Calculated properties

When Tl3La3S3TeSe2 in No. 8 (+1.8% shear strain between [100] and [010]) is calculated with DFT (r2SCAN) (remark: without LO-TO splitting), the top optical phonon is 223 cm⁻¹. We ran hybrid DFT (HSE06) on ZnSn4Te5 in No. 79 and found that its density of states within about 0.2 eV of the Fermi level is 0.080 states/eV per atom. We ran DFT-LDA on Ni2VCa2 in No. 12 (remark: doubtful: it includes the strain energy of another functional's geometry) and found that its energy of formation is 0.08 eV per atom. When InTi2C MAX phase (+2.4% biaxial strain in the (10-10) plane) is calculated with PET-OMat-S (machine-learned potential), the volume is 15.8 Å³ per atom. We ran rev-vdW-DF2 on AlWMo2 in No. 225 (on the lattice of Ti2WAl) and found that its density of states within about 0.2 eV of the Fermi level is 0.895 states/eV per atom and its mean Fermi velocity is 4.226 10⁵ m/s. We ran r2SCAN+rVV10 on CoW2Mo in No. 40 and found that its energy of formation is 0.15 eV per atom. We ran hybrid DFT (HSE06) on Sr2HgO2Cl2 in C2/m (-0.5% biaxial strain in the (001) plane) and found that its theoretical smallest direct gap is 5.406 eV. When PdCo4Pt in No. 10 (on the lattice of MnCo4Pd) is calculated with DFT (r2SCAN), the net moment is 1.34 μB per atom. When Pt2Ta in No. 71 is calculated with TM, the energy of formation is -0.73 eV per atom. When Pt2RhSc in No. 123 (on the lattice of ScRhAu2) is calculated with DFT (PBEsol), the density of states within about 0.2 eV of the Fermi level is 0.925 states/eV per atom, the mean Fermi velocity is 3.928 10⁵ m/s, the Drude plasma energy (mean over directions) is 5.524 eV, the Drude plasma energy (in the basal plane) is 5.563 eV, the Drude plasma energy (along c) is 5.446 eV and the resistivity times mean free path, ρλ (mean over directions) is 7.919 10⁻¹⁶ Ω m². When MoYO3 in No. 62 (+2.4% uniaxial strain along [001]) is calculated with PBEsol+DMFT (remark: not the ground state), the theoretical band gap is 1.42 eV. When anhydrous copper nitroprusside (CuFeC5N6O) (+2.4% biaxial strain in the (001) plane, other dimensions held) is calculated with r2SCAN+rVV10, the theoretical band gap is 1.50 eV. We ran DFT (PBEsol) on Heusler InCu2Lu and found that its resistivity at 300 K is 14.0 μΩ cm. We ran DFT (PBEsol) on Zn3PI3 in No. 6 and found that its static permittivity is 9.3. When Lu4C3 in No. 220 (on the lattice of Sc4C3) is calculated with HISS, the theoretical smallest direct gap is 0.805 eV. When MgAu4Sn in F-43m is calculated with DFT-LDA, the volume is 19.0 Å³ per atom. We ran DFT-LDA on KHCl2 in No. 166 and found that its theoretical band gap is 5.29 eV. Experimentally, unstrained EuAgSeF (P4/nmm) has a volume of 19.89 Å³/atom (293 K, diffraction). When EuAgSeF in P4/nmm (+2% uniaxial strain along [110]) is calculated with PET-OMat-S (machine-learned potential), the volume is 20.2 Å³ per atom. When Cr3Co in Pmmm is calculated with DFT-LDA, the density of states within about 0.2 eV of the Fermi level is 1.151 states/eV per atom and the mean Fermi velocity is 3.091 10⁵ m/s. We ran B1WC on ordered Zn0.25Cd0.75Te0.75S0.25 in No. 8 and found that its theoretical band gap is 1.50 eV. We ran WC on GaAu2Mn in No. 225 (+1.2% uniaxial strain along [110]) and found that its theoretical band gap is 0.00 eV. We ran DFT (PBEsol) on In2FeZr6 in No. 189 and found that its bulk modulus is 106 GPa. When GaRbH in No. 166 is calculated with DFT (PBEsol), the shear modulus (Hill average) is 11.35 GPa, the Young's modulus (Hill average) is 27.72 GPa, the elastic constant C11 is 44.90 GPa, the elastic constant C12 is 10.98 GPa, the elastic constant C13 is 7.11 GPa and the elastic constant C33 is 20.64 GPa. When Cu2O in Pn-3m (+2.25% uniaxial strain along [111]) is calculated with PET-OMAD-S (machine-learned potential), the energy relative to the unstrained cell is -0.539 meV/atom and the uniaxial stress, positive in tension is -0.205 GPa.